First-principles data

With DFT-LDA, we obtain for In1 Na5 S4 (No. 11) a theoretical direct gap Eg,dir of 1.923 eV.

Calculations on H5 K3 Zn1 (No. 140) with PBEsol+D3 yield a volume of 16 Å^3/atom. Measurements on it find a volume of 17.83 Å³/atom (diffraction).

With DD-r2SCANH, we obtain for F3 Mo1 Na3 O3 (No. 146) a theoretical largest gap near EF of 8.091 eV and a theoretical energy gap between occupied and unoccupied states of 8.091 eV.

Calculations on Ca1 Cl6 Sb1 Tl1 (112̄0) (No. 149) (film 14.0 angstroms in thickness) with HSE06 hybrid DFT yield a surface energy γ of 0.1 J m⁻².

Calculations on Pt3Pd2 (I4/mmm) with r2SCAN meta-GGA yield a volume of 15 Å^3/atom.

With DFT (PBEsol), we obtain for B1 Cd2 Cl2 Cs1 O3 (No. 155) a ΔHf of -1.7 eV/atom.

With WC, we obtain for Pt₂Si (diplatinum silicide) (No. 139) an average DOS within approximately ±0.4 eV of the Fermi level of 0.273 states/eV per atom.

Calculations on Ba2Cd (I4/mmm) with HSE06 hybrid DFT yield an average DOS within approximately ±0.2 eV of the Fermi level of 0.888 states/eV per atom and an avg. Fermi velocity vF of 4.807 10⁵ m/s.

Calculations on a neutral sulfur vacancy (V_S) (next to 1 S) in a sheet of As1 S2 (S-rich limit, 30-atom supercell) with DFT (PBEsol) yield a defect formation energy of 0.8 eV.

Calculations on Ca6 F1 N1 Si2 (No. 225) with DFT-LDA yield a K0 of 61 GPa.

With TM, we obtain for Al4 Mo1 (100) (No. 87) (film 6.5 angstroms in thickness) an average DOS within approximately ±0.2 eV of the Fermi level of 0.575 states/eV per atom.

With r2SCAN+SOC, we obtain for Ag1 Al5 (101̄0) (No. 164) (film 5.0 angstroms in thickness) an average DOS within approximately ±0.2 eV of the Fermi level of 0.409 states/eV per atom.

Calculations on Fe1 Zn2 (No. 141) with HSE06 hybrid DFT yield a magnetic moment of 0.9 μB/atom.

Calculations on N5 Nb1 V3 (No. 8) with DFT (PBEsol) yield a volume of 9 Å^3/atom.

With DFT (PBEsol), we obtain for TaAg6Pt2 (Immm) a calculated density of 13.74 g cm⁻³, a mean nearest-neighbor separation of 2.674 Å, a unit cell dimension a of 4.192 Å, a lattice parameter b of 8.219 Å, a unit cell dimension c of 8.549 Å and a mean Pt–neighbor distance (12 nearest neighbors) of 2.861 Å.

Calculations on K1 O4 Rb2 Tc1 (No. 82) with r2SCAN meta-GGA yield a ΔHf of -1.7 eV/atom.